Calculated properties

formula; space group; system; functional; remark; ionization potential (IP) [eV]; measured
K2NiF4-type barium orthoplumbate(001) surface; -; 13.3 Å thin film; PBE0@PBE; -; 5.5; -
caesium hexafluorosilicate(110) surface; Fm-3m, No. 225; 6.3 Å thin film; vdW-DF2; -; 8.0; -
Cd2SSe; P3m1; (11-20) surface, 4.3 Å film; hybrid DFT (HSE06); -; 6.6; -
zinc-blende indium monophosphide(110) surface; -; 8.4 Å thin film; PBEsol+D3; -; 5.2; ionisation energy 5.85 eV ((110) face, photoemission)
O3-type sodium ferrite(11-20) surface; -; 4.6 Å thin film; DFT (r2SCAN); not the ground state; 3.6; -
Sc3In2GaN6; C2/m; (010) surface, 9.6 Å film; DFT (r2SCAN); -; 4.2; -
ordered GaTe0.5Se0.5; P3m1, No. 156; atomically thin sheet, 4-layer-thick film; HSE06@PBE; -; 5.0; -
tetragonal lanthanum oxide chloride(100) surface; -; 8.3 Å thin film; DFT (r2SCAN); -; 6.0; -
Ga2 In1 P3(10-10) surface; P63mc, No. 186; 10.2 Å thin film; DFT-PBEsol; -; 5.1; -
WSSe; P-3m1; sheet, 5 layers; r2SCAN+rVV10; doubtful; 4.7; -
rock-salt lithium hydride(001) surface; -; 10.1 Å thin film; RPBE; -; 4.1; -
Ge1 N4 Si1 Sn1(100) surface; P21/m, No. 11; 14.2 Å thin film; r2SCAN+D3(BJ); -; 5.1; -
cubic aluminium antimonide(110) surface; -; 13.1 Å thin film; DFT (r2SCAN); -; 5.1; ionisation energy 5.22 eV (single crystal, (110) face, 2e+17 carriers per cm³, 300 K, p-type, photoemission threshold)
Al2 As3 Ga1(010) surface; Imm2, No. 44; 12.2 Å thin film; DFT (r2SCAN); -; 5.4; -
ordered Sb2Se0.5Te2.5(010) surface; C2/m, No. 12; 8.5 Å thin film; MS2; -; 4.9; -
corundum-type indium sesquioxide(0001) surface; R-3c, No. 167; 9.8 Å thin film; revPBE; -; 6.1; In2O3 (Ia-3): ionisation energy 8.15 eV
orthorhombic stannous sulfide; Pnma, No. 62; atomically thin sheet, 3-layer-thick film; DFT (LDA); -; 4.8; SnS (Pnma): ionisation energy 4.71 eV (single crystal, 300 K, XPS)
Mo1 S1 Se1; Pm, No. 6; atomically thin sheet, 2-layer-thick film; PBE+D3(BJ); doubtful; 5.2; -
ZnO; P42/mnm; (100) surface, 11.0 Å film; HSE06@PBE; -; 7.2; ZnO (P63mc): ionisation energy 8 eV (approximate)
ordered Cd0.4Zn0.6S0.6Se0.4(11-20) surface; R3m, No. 160; 3.9 Å thin film; DFT (LDA); -; 6.2; -
ordered Mg0.25Cd0.5Zn0.25Te(010) surface; Cm, No. 8; 9.2 Å thin film; PW91; -; 5.5; -
Hf1 Li2 N2(10-11) surface; P-3m1, No. 164; 10.0 Å thin film; PBE0@PBE; -; 4.6; -
ordered Ga0.5Al0.5N(11-20) surface; R3m, No. 160; 6.3 Å thin film; hybrid DFT (HSE06); -; 6.4; -
InGaPAs; R3m; (11-20) surface, 4.1 Å film; DFT-PBE; -; 5.4; -